Calculated properties

| Compound | Symmetry | Case | Functional | Calculated bandgap [eV] | measured |
|---|---|---|---|---|---|
| NaCl-type barium monotelluride | - | - | PBE | 1.51 | - |
| ScAuSSe | No. 156 | isolated sheet, 3-layer-thick film | vdW-DF-cx | 0.00 | - |
| ZrGe2Si3N8 | No. 166 | - | B3LYP | 2.58 | - |
| LaMnSi | P4/nmm | - | revPBE | 0.00 | - |
| Ga13C2 | - | (0001)-oriented film, ~12 Å thick | PBEsol | 0.00 | - |
| SrAg2AlSb | I4mm | (100) surface, 8.9 Å film | PBE+D3(BJ) | 0.00 | - |
| HfO2 | P21212 | (010) surface, 7.7 Å film | HSE06@PBE | 3.47 | bulk HfO2 (phase not stated): band gap 5.68 eV |
| AlBiSc2O6 | No. 146 | - | PBE | 2.60 | - |
| SnGe | No. 194 | (11-20) facet, slab thickness = 4.1 Å | r2SCAN | 0.00 | - |
| GeSi2N4 | R3m | - | B3LYP | 4.51 | - |
| rhombohedral Bi | R-3m | (11-20) surface, 6.9 Å film | PBE | 0.17 | bulk Bi (R-3m): smallest direct gap 0.01 eV (semimetal, gap at L point, approximate) |
| GaSe | C2/m | sheet, 2 layers | LDA | 1.16 | GaSe (single tetralayer (Se-Ga-Ga-Se), P-6m2): optical gap 3.3 eV (monolayer, cathodoluminescence) |
| open-framework elemental silicon (Si24) | - | (001) facet, 6.3-Å-thick slab passivated with hydrogen | HSE06 | 1.36 | bulk Si (Si24, orthorhombic, Cmcm): band gap 1.3 eV (direct, approximate value) |
| alpha-cristobalite GeO2 | P41212 | (001) surface, 7.2 Å film | PBE0@PBE | 4.83 | bulk GeO2 (rutile, P42/mnm): optical gap 5.35 eV (direct-allowed transition) |
| HfTiO4 | I41/a | - | HSE06 | 4.87 | HfTiO4 (orthorhombic, Pbcn): optical gap 3.42 eV (nanostructure, nanocrystalline sputtered film, allowed indirect transition, optical transmission) |
| ScVB2 | P21/m | (010) surface, 4.6 Å film | PBE | 0.00 | - |
| cotunnite-type calcium dihydride | - | (010) facet, slab thickness = 7.1 Å | PBEsol | 2.96 | - |
| ZnMgO2 | No. 26 | (010) facet, slab thickness = 11.2 Å | HSE06@PBE | 3.50 | ZnMgO2 (alloy, P63mc): band gap 4.5 eV (film) |
| AuLiO | No. 139 | - | PBE+D3(BJ)+SOC | 0.98 | - |
| Ni3Pt5GeSi7 | Pm | - | r2SCAN | 0.00 | - |
| Zn2SnO4 (dizinc stannate) | No. 55 | (010) facet, slab thickness = 9.7 Å | PBE | 1.33 | - |
| LiCuS | P63/mmc | (11-20) surface, 7.8 Å film | PBE | 2.24 | LiCuS (phase not stated): optical gap 2.0 eV (assuming indirect transition, sputtered film, optical transmission and reflection) |
| GaAlH6 | No. 74 | - | HSE06@PBE | 2.13 | - |
| ZnCdO2 | No. 160 | (11-20) facet, slab thickness = 3.4 Å | PBE | 1.57 | - |